MoWN2 (P-3m1), -1.2% uniaxial strain along [0001] by PW91 → density of states within about 0.2 eV of the Fermi level 0.440 states/eV per atom, mean Fermi velocity 7.246 10⁵ m/s
tetragonal HfTi$_6$N$_7$ (I4/mmm, no. 139), biaxial ε$_∥$ = -1%, (001) plane by PBEsol → density of states within about 0.4 eV of the Fermi level 0.394 states/eV per atom, energy relative to the unstrained cell 4.352 meV/atom, mean in-plane stress, positive in tension -7.547 GPa
SrTiO2Se (Pmm2) by r2SCAN (remark: without LO-TO splitting) → highest zone-center phonon 787 cm-1
monoclinic AuSbS$_2$ (C2/m, no. 12) by r2SCAN (remark: doubtful) → mean Fermi velocity 8.052 10⁵ m/s
Ni3AgCuIn (P-6m2), at 2.5 GPa by PET-OMat-S (machine-learned potential) → volume 13.6 Å³/atom
orthorhombic ordered YRuGe$_{0.5}$Si$_{0.5}$ (Pmn2$_1$, no. 31), +1.5% [100] uniaxial strain by PBE → volume 18.5 Å³/atom
rock-salt TiC (Fm-3m) by rVV10 → elastic constant C44 164.4 GPa, Poisson's ratio (Hill average) 0.214, longitudinal speed of sound in a polycrystal 9.986 km/s, transverse speed of sound in a polycrystal 6.024 km/s, elastic Debye temperature 909.9 K [experiment: C44 175 GPa, Poisson's ratio 0.191 (NaCl type, 293 K), longitudinal speed of sound 10.12 km/s (ceramic, ultrasonic pulse-echo), transverse speed of sound 6.1 km/s (ceramic, 96% dense, pulse-echo ultrasonic), Debye temperature 923 K]
trigonal ordered Sn$_{0.25}$Si$_{0.75}$C (P3m1, no. 156), biaxial ε$_∥$ = +1.5%, (0001) plane by GFN1-xTB (tight binding) → energy relative to the unstrained cell 7.876 meV/atom, mean in-plane stress, positive in tension 6.970 GPa
tetragonal CaAl$_2$HfO$_6$ (P4/mmm, no. 123) by r²SCAN+rVV10 → formation energy -3.26 eV/atom
monoclinic MoReTe$_4$ (C2/m, no. 12) by rev-vdW-DF2 → lattice constant a 29.30 Å, lattice constant b 3.418 Å, lattice constant c 6.209 Å, density 8.622 g/cm³, mean distance to the nearest neighbour 2.703 Å, β of the conventional cell 100.9 °
tetragonal Ag$_4$VO$_4$ (I$\bar{4}$, no. 82) by PBEsol → lattice constant a 7.799 Å, lattice constant c 4.242 Å, density 7.033 g/cm³, mean distance to the nearest neighbour 1.954 Å, shortest distance from Ag to its first shell of neighbours 2.235 Å, longest distance from Ag to its first shell of neighbours 2.388 Å
orthorhombic CsInCl$_2$ (Cmcm, no. 63) by WC → calculated band gap 1.94 eV
monoclinic ordered MoSe$_{1.25}$S$_{0.75}$ (Cm, no. 8), -0.5% [010] uniaxial strain by LDA → volume 18.6 Å³/atom
cubic Sn$_3$Sb$_2$ (Pn$\bar{3}$m, no. 224), biaxial ε$_∥$ = -1%, (001) plane by PBE → volume 37.6 Å³/atom
monoclinic MgScSe$_2$I (P2/m, no. 10) by B3LYP → calculated smallest direct gap 2.546 eV
calcium-ferrite-type CaCo$_2$O$_4$, -1% [100] uniaxial strain by LDA → calculated band gap 0.19 eV
L11 NiCu by PBEsol (remark: doubtful) → density of states within about 0.2 eV of the Fermi level 0.837 states/eV per atom, spin polarisation near the Fermi level -15.27 %
orthorhombic Cd$_3$Zn$_3$S$_5$Se (Pmm2, no. 25), external pressure of 4 GPa by r2SCAN (remark: doubtful) → density of states within about 0.4 eV of the Fermi level 0.049 states/eV per atom
MnFeNi2 (Pmmm), +1.5% biaxial strain in the (010) plane by PBEsol → volume 11.0 Å³/atom
Hf3Al3C5 (P63/mmc) by PBEsol → density of states within about 0.4 eV of the Fermi level 0.082 states/eV per atom
cubic ordered Zn$_{0.25}$Hg$_{0.75}$Se (P$\bar{4}$3m, no. 215) by PET-OMat-S (machine-learned potential) → shear modulus (Hill average) 16.69 GPa, Young's modulus (Hill average) 44.55 GPa, elastic constant C11 57.45 GPa, elastic constant C12 38.54 GPa, elastic constant C44 24.41 GPa, Poisson's ratio (Hill average) 0.335
hexagonal BeLa$_2$As$_2$Te (P$\bar{6}$m2, no. 187) by PW91 → formation energy -0.88 eV/atom
Ni5AuSn2 (Amm2), -4.5% uniaxial strain along [010] by PBEsol → lattice constant a 4.368 Å, lattice constant b 5.235 Å, lattice constant c 9.265 Å, density 11.41 g/cm³, mean distance to the nearest neighbour 2.572 Å, shortest distance from Ni to its first shell of neighbours 2.560 Å
Sc2Se3 (R-3m) by PBE+D3(BJ) → shear modulus (Hill average) 23.82 GPa, Young's modulus (Hill average) 59.43 GPa, elastic constant C11 102.4 GPa, elastic constant C12 25.25 GPa, elastic constant C13 15.55 GPa